At the PET-OMat-S (machine-learned potential) level, cubic SrCd intermetallic in Pm-3m, cubic shows a volume of 33.8 Å³/atom. Experiment gives it a volume of 32.07 Å³/atom (diffraction).